Simulation summary

CoPRh (P4/nmm) was studied in r2SCAN+rVV10, where its density of states within about 0.2 eV of the Fermi level equals 0.730 states/eV per atom. AlB2-type CrB2 (P6/mmm) (+2.25% biaxial strain in the (11-20) plane) was studied in r2SCAN, where its density of states within about 0.2 eV of the Fermi level equals 0.380 states/eV per atom, its mean Fermi velocity equals 3.381 10⁵ m/s, its spin polarisation near the Fermi level equals 63.95 %, its largest spin moment on one atom equals 2.175 μB, its energy relative to the unstrained cell equals 12.95 meV/atom and its mean in-plane stress, positive in tension equals 11.43 GPa. Measurements on unstrained CrB2 (hexagonal C32 (AlB2-type), P6/mmm) find an ordered moment of 0.5 μB (single crystal, for Cr, neutron scattering). Within r2SCAN, RhPt2Al2 (P-3m1) is found to have a density of states within about 0.2 eV of the Fermi level of 0.210 states/eV per atom. TiW2 (Cmme) was studied in HSE03+SOC, where its density of states within about 0.2 eV of the Fermi level equals 0.824 states/eV per atom. Mo6NiRu (Pm-3) was studied in PBEsol, where its density of states within about 0.2 eV of the Fermi level equals 1.228 states/eV per atom, its shear modulus (Hill average) equals 74.11 GPa, its Young's modulus (Hill average) equals 204.3 GPa, its elastic constant C11 equals 502.7 GPa, its elastic constant C12 equals 169.2 GPa and its elastic constant C44 equals 40.03 GPa. Within PBEsol, CGe2PbSi2 (Imm2) (on the lattice of SnSi2CGe2) is found to have a density of states within about 0.2 eV of the Fermi level of 0.288 states/eV per atom. MgPbYZn2 (I-4m2) was studied in HSE06, where its density of states within about 0.2 eV of the Fermi level equals 0.190 states/eV per atom, its shear modulus (Hill average) equals 34.75 GPa, its Young's modulus (Hill average) equals 87.36 GPa, its elastic constant C11 equals 93.73 GPa, its elastic constant C12 equals 50.87 GPa and its elastic constant C13 equals 33.11 GPa. CuYZn4 (R3m) was studied in WC, where its density of states within about 0.2 eV of the Fermi level equals 0.489 states/eV per atom. Within TPSS, CaCu2Zn2B (P4/mmm) is found to have a density of states within about 0.2 eV of the Fermi level of 0.267 states/eV per atom. Within r2SCAN, CaO6Pb2Pt (Cmmm) (at 7.5 GPa) is found to have a density of states within about 0.2 eV of the Fermi level of 0.120 states/eV per atom. Within LDA+SOC, AgTi (Pmma) (+1.2% biaxial strain in the (010) plane) is found to have a density of states within about 0.2 eV of the Fermi level of 1.493 states/eV per atom, a largest spin moment on one atom of 0.261 μB and a largest orbital moment on one atom, in size of 0.003 μB. Within PBEsol, AgPdZr4 (P4/mmm) is found to have a density of states within about 0.2 eV of the Fermi level of 0.507 states/eV per atom, a shear modulus (Hill average) of 47.81 GPa, a Young's modulus (Hill average) of 127.0 GPa, an elastic constant C11 of 192.7 GPa, an elastic constant C12 of 74.80 GPa and an elastic constant C13 of 109.1 GPa. BiGaGe2 (I-42d) (on the lattice of GaGe2Sb) was studied in LDA, where its density of states within about 0.2 eV of the Fermi level equals 0.098 states/eV per atom. AgAl2B6 (P6/mmm) was studied in optB86b-vdW, where its density of states within about 0.2 eV of the Fermi level equals 0.186 states/eV per atom. MnTi4 (I4/m) (on the lattice of Ti4Mo) was studied in HSE03, where its density of states within about 0.2 eV of the Fermi level equals 1.149 states/eV per atom. CuH2Zr2 (I4/mmm) (on the lattice of Zr2PdH2) was studied in revTPSS, where its density of states within about 0.2 eV of the Fermi level equals 0.702 states/eV per atom. PbSiSn (Imm2) was studied in OFR2, where its density of states within about 0.2 eV of the Fermi level equals 0.185 states/eV per atom. AgCu3Ni (Imm2) (+1.5% biaxial strain in the (001) plane) was studied in r2SCAN, where its density of states within about 0.2 eV of the Fermi level equals 0.411 states/eV per atom. Ga2PSb (P3m1) (+1% uniaxial strain along [1-100]) was studied in r2SCAN, where its density of states within about 0.2 eV of the Fermi level equals 0.025 states/eV per atom, its energy relative to the unstrained cell equals 0.814 meV/atom and its uniaxial stress, positive in tension equals 1.063 GPa. Within LDA, Cr3Ge (Pm-3n) is found to have a density of states within about 0.2 eV of the Fermi level of 0.767 states/eV per atom. Within r2SCAN, CrV (Pm-3m) is found to have a density of states within about 0.2 eV of the Fermi level of 0.965 states/eV per atom, a mean Fermi velocity of 4.610 10⁵ m/s, a shear modulus (Hill average) of 37.06 GPa, a Young's modulus (Hill average) of 105.7 GPa, an elastic constant C11 of 390.1 GPa and an elastic constant C12 of 164.4 GPa. Within TM, ZrTe (P-6m2) is found to have a density of states within about 0.2 eV of the Fermi level of 0.143 states/eV per atom. NiSn4 (I4/mmm) (+1.2% biaxial strain in the (001) plane) was studied in optB88-vdW, where its density of states within about 0.2 eV of the Fermi level equals 0.525 states/eV per atom, its energy relative to the unstrained cell equals 2.595 meV/atom and its mean in-plane stress, positive in tension equals 1.455 GPa. Within HSE06, GaLa2Ni (R3m) (remark: doubtful: it relaxed to a cell whose proportions differ from the given one's by over 8%) is found to have a density of states within about 0.2 eV of the Fermi level of 0.942 states/eV per atom and a mean Fermi velocity of 2.417 10⁵ m/s. F5PdRb2 (P4/mmm) (+2.4% biaxial strain in the (100) plane) was studied in rev-vdW-DF2, where its density of states within about 0.2 eV of the Fermi level equals 0.076 states/eV per atom, its energy relative to the unstrained cell equals 5.322 meV/atom and its mean in-plane stress, positive in tension equals 1.623 GPa. Within rMS-RPBEl, Hf4GeC2S (P-6m2) is found to have a density of states within about 0.2 eV of the Fermi level of 0.325 states/eV per atom. Ni3Sn (P63/mmc) (+1.6% biaxial strain in the (0001) plane, other dimensions held) was studied in PBEsol, where its density of states within about 0.2 eV of the Fermi level equals 0.635 states/eV per atom, its energy relative to the unstrained cell equals 8.230 meV/atom and its mean in-plane stress, positive in tension equals 6.293 GPa. Ni2PdRu (P4/mmm) was studied in HISS (remark: doubtful: a missing or small moment may come from starting with too little spin, or none), where its density of states within about 0.2 eV of the Fermi level equals 0.697 states/eV per atom, its mean Fermi velocity equals 5.000 10⁵ m/s, its shear modulus (Hill average) equals 96.22 GPa, its Young's modulus (Hill average) equals 254.3 GPa, its elastic constant C11 equals 340.2 GPa and its elastic constant C12 equals 170.5 GPa. In4N3Sb (P3m1) was studied in r2SCAN, where its density of states within about 0.2 eV of the Fermi level equals 0.171 states/eV per atom. Within SCAN+rVV10, ordered Hf1.5Zr0.5Sn (P-4m2) is found to have a density of states within about 0.2 eV of the Fermi level of 0.624 states/eV per atom. Within HSE06, ordered Mg0.5Zn0.5Sc (P4mm) is found to have a density of states within about 0.2 eV of the Fermi level of 0.611 states/eV per atom and a mean Fermi velocity of 4.650 10⁵ m/s. Within LDA, CoNiPt2Si2 (R3m) (+1.5% biaxial strain in the (0001) plane) is found to have a density of states within about 0.2 eV of the Fermi level of 0.325 states/eV per atom, an energy relative to the unstrained cell of 4.475 meV/atom and a mean in-plane stress, positive in tension of 3.495 GPa.